sodium barium mercury antimonide (NaBaHgSb) (F-43m, No. 216) by DD-RSH-CAM → calculated direct band gap 1.224 eV
21H-SiC, -1% biaxial strain in the (0001) plane by HSE06 → calculated direct band gap 3.705 eV, E(ε) − E(0) 4.137 meV atom⁻¹, ⟨σ∥⟩ (tension positive) -6.568 GPa; vs experiment: unstrained SiC (3C, F-43m): smallest direct gap = 6.0 eV (298 K)
tetragonal TiCaO3 perovskite by mTASK → calculated direct band gap 3.386 eV; vs experiment: TiCaO3 (orthorhombic perovskite, Pnma): smallest direct gap = 3.5 eV (Gamma-Gamma, approximate)
CdZn4SeTe4 (Cm), +1.2% shear strain between [0001] and [1-100] by optB88-vdW → calculated direct band gap 0.277 eV
alpha-Na2CO3, -1% biaxial strain in the (0001) plane by evGW@r2SCAN → calculated direct band gap 7.211 eV
scandium niobium fluoride (ScNbF8) (Amm2, No. 38) by DD-RSH-CAM → calculated direct band gap 9.467 eV, median ħω of optical transitions 15.35 eV
Pb3Zn4Se3Te4 (R3m, No. 160) by r²SCAN (remark: doubtful: the gap is so narrow that the bands may be crossed or inverted) → calculated direct band gap 0.765 eV
Te (C2/c, No. 15) by HSE06+D3(BJ) → calculated direct band gap 1.131 eV; vs experiment: Te (P3121): band gap = 0.34 eV (298 K)
Sc4Bi4Se8TeS3 (Pm, No. 6) by r2SCAN0 → calculated direct band gap 2.138 eV
InS (Pnnm), -3% uniaxial strain along [100] by TASK → calculated direct band gap 2.715 eV; vs experiment: unstrained InS (orthorhombic, Pnnm): smallest direct gap = 2.58 eV (single crystal, 10 K, optical absorption)
YLuZn2P2O2 (P2/m) by PBEsol → calculated direct band gap 1.047 eV
aluminum sulfide (Al2S3) (C2/c, No. 15), on the lattice of Al2Se3 by r²SCAN (remark: doubtful: a control may not isolate what it is meant to, or may not be quite as described) → calculated direct band gap 2.139 eV; vs experiment: unstrained Al2S3 (α, P61): band gap = 4.1 eV (300 K)
cesium rubidium mercury antimonide (Cs2Rb2HgSb2) (R-3m, No. 166), -2% biaxial strain in the (0001) plane by TASK → calculated direct band gap 2.576 eV
PbSrPBr (Pmm2, No. 25) by HISS → calculated direct band gap 1.886 eV, median ħω of optical transitions 4.655 eV
B3Sb2As (P3m1) by evGW0@PBEsol → calculated direct band gap 1.773 eV
zinc blende SrO (F-43m, No. 216) by AM05 → calculated direct band gap 3.479 eV; vs experiment: SrO (NaCl type, Fm-3m): smallest direct gap = 5.79 eV (single crystal, 2 K, direct gap at X point)